La$_2$NiGa (#123) was studied in DFT (PBEsol), where its cell volume per atom equals 23.3 Å3/atom.
Within PET-OMat-S (machine-learned potential), CaLaZnCu (P3m1) is found to have a K$_0$ of 43 GPa.
ordered Mg$_{0.2}$Cd$_{0.8}$O (#82) (-1.5% uniaxial strain along [001]) was studied in DFT-LDA, where its calculated smallest direct gap equals 0.190 eV.
HgBe$_3$Te$_4$ (#38) was studied in r2SCAN meta-GGA, where its frequency of the lowest Γ-point optical mode (negative values denote imaginary frequencies) equals 28.50 1/cm.
Within SCAN, B3P2Sb (P-4m2) (remark: doubtful: it includes the strain energy of another functional's geometry) is found to have a formation energy from the elements of -0.07 eV/atom.
Within GFN1-xTB (tight binding), skippenite (Bi$_2$Se$_2$Te) (#166) is found to have a cell volume per atom of 27.3 Å3/atom. In the lab, it shows a volume of 29.43 Å³/atom (diffraction).
ordered Ge$_{0.875}$Si$_{0.125}$ (#8) (+2.25% shear strain between [100] and [010]) was studied in Tersoff (force field), where its frequency of the lowest Γ-point optical mode (negative values denote imaginary frequencies) equals 112.0 1/cm.
Within r2SCAN meta-GGA, Ni2Ge (P63/mmc) (+1% biaxial strain in the (11-20) plane) (remark: without LO-TO splitting) is found to have a highest optical phonon frequency at Γ of 299 1/cm.